With DFT (PBEsol), we obtain for Ag2GeS3 in Cc a calculated band gap of 0.29 eV. Experimentally, Ag2GeS3 (Cmc21) has a band gap of 1.98 eV (optical absorption edge).
With HSE12, we obtain for a (001)-oriented surface of lanthanum zinc oxide La4Zn2O in I4/mmm (film thickness 21.8 Å) a calculated band gap of 0.00 eV.
With HSE12s, we obtain for Ag2Ga intermetallic in P-62m a calculated band gap of 0.00 eV.
With hybrid DFT (HSE06), we obtain for SiSnBi in Cm a calculated band gap of 0.00 eV.